First-principles data

| compound | space group | method | V/N [Å³/atom] | experimental value |
|---|---|---|---|---|
| FeB-type YPt | - | MACE-MPA-0 (a learned potential that was trained on PBE), at its own relaxed structure and not DFT's | 22 | - |
| wolframite indium tantalate | - | PBEsol | 12 | volume 11.98 Å³/atom (diffraction) |
| cubic BaB<sub>6</sub> (barium hexaboride) | Pm-3m, No. 221 | HSE06 | 11 | volume 11.11 Å³/atom (diffraction) |
| cubic YbB<sub>6</sub> (ytterbium hexaboride) | Pm-3m, No. 221 | r²SCAN+rVV10 | 10 | - |